PBEsol gives monoclinic Hf3Ni2Ge4 (No. 12) a theoretical energy band gap of 0.00 eV.
Experimentally, undoped NaAuI4O12 (P1) has a band gap of 2.6 eV. DD-RSH-CAM gives Ge substituting for I (site 2 of 4) in NaAuI4O12 (P1) (1 in 8) a theoretical widest band gap in the vicinity of the Fermi level of 3.475 eV, a theoretical energy gap between occupied and unoccupied states of 3.475 eV, a cell spin magnetic moment of 1 μB and a largest local spin magnetic moment μ_spin of 0.367 μB.
r2SCAN predicts that an Au_{Si} center (site 2 of 3) in orthorhombic Nb5Si3 (pentaniobium trisilicide) (No. 69) (1 in every 12 substituted) has a lattice constant a of 9.367 Å, a lattice parameter b of 9.350 Å, a c-axis length of 11.94 Å, an average distance from the dopant site to its 9 nearest neighbors of 2.680 Å and a volume change per atom of 1.458 %.
r2SCAN+SOC predicts that the hexagonal TaNb3C2N2(11-20) surface (No. 187) (4.5 Å thin film) (remark: doubtful: it includes the strain energy of another functional's geometry) has a surface energy σ of 3.04 J/m^2.
In the lab, Ta2B (I4/mcm) shows a band gap of 0 eV (C16 (Al2Cu type), a metal, no gap). HSE06 predicts that tetragonal Ta2B (ditantalum boride) (No. 140) has a theoretical energy band gap of 0.00 eV.
WC gives a neutral V_{Ga} center (site 2 of 8) in trigonal ordered GaP0.875As0.125 (No. 156) (48-atom simulation cell, with respect to the elemental phases) (remark: doubtful: it includes the strain energy of another functional's geometry) a formation energy of 4.16 eV.
HISS predicts that a Ba_{Rb} center in tetragonal RbLiTe (No. 129) (1 in every 16 substituted) (remark: doubtful) has a cell spin magnetic moment of 1 μB.
BEEF-vdW predicts that the monoclinic BeZnS2(0 1 0) surface (No. 8) (9.0 Å thin film) has an electron affinity of 3.45 eV.
TPSS gives a neutral V_{P} center in filled skutterudite ThFe4P12 (34-atom simulation cell) (remark: doubtful: the moment doesn't fit the electron count, so bands are partly filled on this k-mesh) a cell spin magnetic moment of 0.541 μB and a largest local spin magnetic moment μ_spin of 0.165 μB.
r2SCAN gives a neutral P vacancy (9-fold site) in ZrFe6P4 (P-6m2) (33-atom cell, from the pure elements) (remark: doubtful) a formation energy of 2.39 eV.
r2SCAN predicts that hexagonal Na3Sr3Sb2Bi (No. 189) has a formation energy per atom of -1.00 eV/atom.
HSE03+SOC predicts that the (110) surface of HgTl (Pm-3m) (13.3 Å film) has a WF of 3.80 eV.
optPBE-vdW predicts that Y substituting for La (15-fold site) in La2Zn5Sn (P21/m) (1 in 8) has a DOS within ~0.4 eV of EF of 0.481 states/eV per atom.
rev-vdW-DF2 predicts that an Au_{Pd} center in trigonal PdTe2 (palladium ditelluride) (No. 164) (1 in every 9 substituted) has a DOS within ~0.4 eV of EF of 0.505 states/eV per atom.
MS-PBEl predicts that tetragonal MgNbPt2 (No. 123) has a DOS within ~0.2 eV of EF of 0.383 states/eV per atom.
PBEsol gives WHfTiS6 (P312) a density ρ of 5.883 g/cc, an average nearest-neighbor distance of 2.395 Å, a lattice constant a of 6.053 Å, a c-axis length of 5.360 Å, a mean Ti–neighbor distance (6 nearest neighbors) of 2.416 Å and a mean Hf–neighbor distance (6 nearest neighbors) of 2.503 Å.
r2SCAN predicts that the tetragonal Ta2VSi2(1 0 0) surface (No. 127) (9.7 Å thin film) has a DOS within ~0.2 eV of EF of 0.678 states/eV per atom.
PBEsol predicts that a Ba_{Sr} center in tetragonal Sr2CoPdN (No. 123) (1 in every 12 substituted) has a substitution energy E_sub of 0.25 eV.
PET-MAD-S 1.6 (machine-learned potential) predicts that tetragonal CaGe3 (No. 139) has a formation energy per atom of -0.25 eV/atom.
r2SCAN gives the tetragonal PtPd3(1 0 0) surface (No. 139) (7.8 Å thin film) a theoretical energy band gap of 0.00 eV.
PBEsol predicts that vanadium on the Ta site in tetragonal TaO2 (tantalum dioxide) (No. 88) (1 in every 8 substituted) has a substitution energy E_sub of 0.36 eV.
PBEsol predicts that the marcasite-type ruthenium dinitride(0 0 1) surface (4.0 Å thin film) has a WF of 3.83 eV.
PBEsol predicts that Sb substituting for Te in a sheet of WSTe (1 in 12) has a substitution energy E_sub of 1.32 eV.
r2SCAN-L gives a Se_{P} center (site 2 of 2) in monoclinic ordered InP0.6As0.4 (No. 12) (1 in every 9 substituted) a DOS within ~0.4 eV of EF of 0.425 states/eV per atom.